Computed values

hybrid DFT (HSE06) run on Zr2CoNiSb2 (I-42d), (110) surface, 4.3 Å film finished: calculated band gap = 0.00 eV
hybrid DFT (HSE06) run on rhombohedral Ga5N2As2Sb (R3m), (11-20) slab, 7.4 Å thick film finished: calculated band gap = 1.74 eV
HISS run on monoclinic HfZr3Sb2P2 (Cm) finished: calculated band gap = 0.00 eV
DFT (PBEsol) run on ZrMoO4 (Cmmm), (100) surface, 6.7 Å film finished: calculated band gap = 0.00 eV
hybrid DFT (HSE06) run on rhombohedral Ag6Te2Se6BrCl (R3m) finished: calculated band gap = 1.85 eV
HSE06+D3(BJ) run on monoclinic TaPtS2Se2 (Cm), isolated sheet, 2-layer stack finished: calculated band gap = 0.00 eV
hybrid DFT (HSE06) run on Pd4P (I41/a), (001) surface, 5.6 Å film finished: calculated band gap = 0.00 eV
HISS run on hexagonal MgO (magnesia) (P6_3mc) finished: calculated band gap = 6.26 eV; vs experimental value: MgO (magnesia, Fm-3m): band gap = 7.8 eV
DFT (PBEsol) run on tetragonal Ag2ZnIn (I4/mmm), (100) slab, 4.1 Å thick film finished: calculated band gap = 0.00 eV
DFT (r2SCAN) run on hexagonal LuIrAl (P-62m), (10-10) slab, 12.0 Å thick film finished: calculated band gap = 0.00 eV
DFT (r2SCAN) run on YbRu2Si2 (I4/mmm), (100) surface, 6.2 Å film finished: calculated band gap = 0.00 eV
hybrid DFT (HSE06) run on rock-salt strontium sulphide (Fm-3m) finished: calculated band gap = 3.47 eV; vs experimental value: band gap = 4.1 eV
hybrid DFT (HSE06) run on tetragonal Co3Pt4Cu (P4/mmm), (110) slab, 5.7 Å thick film finished: calculated band gap = 0.00 eV
hybrid DFT (HSE06) run on orthorhombic WCrO4 (Cmmm) (remark: not the ground state) finished: calculated band gap = 0.00 eV
hybrid DFT (HSE06) run on Ga3Al2NP4, (010)-oriented film, thickness ≈ 8 Å, indices referred to the ordered cell, As substituted for the outermost P finished: calculated band gap = 2.17 eV
hybrid DFT (HSE06) run on monoclinic In5P4Sb (Cm), (010) slab, 4.2 Å thick film finished: calculated band gap = 2.32 eV
evGW@r2SCAN run on orthorhombic ZnSiO3 (zinc metasilicate) (Pnma) finished: calculated band gap = 7.00 eV
DFT (PBEsol) run on tetragonal MgY2 (P4/mmm), (110) slab, 5.2 Å thick film finished: calculated band gap = 0.00 eV
HISS run on trigonal TlGeSbBr6 (P312), (11-20) slab, 7.1 Å thick film (remark: doubtful: the cells may differ in a second way, such as a distortion that only some of them made, so their differences needn't come from the stated change) finished: calculated band gap = 3.59 eV
hybrid DFT (HSE06) run on monoclinic HfTa3Pt4Si4 (Pm) finished: calculated band gap = 0.00 eV
hybrid DFT (HSE06) run on tetragonal MgTiCuIn (P4mm), (110) slab, 6.4 Å thick film finished: calculated band gap = 0.00 eV
BEEF-vdW run on orthorhombic Mg2Rh3In (Cmmm), (100) slab, 11.0 Å thick film finished: calculated band gap = 0.00 eV
HSE06@PBE run on monoclinic TaNbO5 (P2_1/m), (010) slab, 5.7 Å thick film finished: calculated band gap = 4.24 eV
rVV10 run on SrPdAuAsBi (P4/nmm) finished: calculated band gap = 0.00 eV
HSE12+SOC run on HfZrMoZn (P4mm), (110) surface, 11.9 Å film finished: calculated band gap = 0.00 eV
rVV10 run on HfTi2Te6 (P-31m), sheet, 1 layer finished: calculated band gap = 0.00 eV
DFT (PBEsol) run on CaPdBi (Pnma), (100) surface, 7.4 Å film finished: calculated band gap = 0.00 eV
r2SCAN-L run on MgZn2SSe2 (I-4m2) finished: calculated band gap = 2.20 eV
hybrid DFT (HSE06) run on hexagonal Hf4AlC2Te (P-6m2), (11-20) slab, 5.0 Å thick film finished: calculated band gap = 0.00 eV
hybrid DFT (HSE06) run on monoclinic Ni3Sb2As2 (P2_1/c) finished: calculated band gap = 0.00 eV
hybrid DFT (HSE06) run on rhombohedral BaLa2Pt (R-3m), (11-20) slab, 8.4 Å thick film finished: calculated band gap = 0.00 eV
hybrid DFT (HSE06) run on LaZn4 (Cmcm), (110) surface, 15.9 Å film finished: calculated band gap = 0.00 eV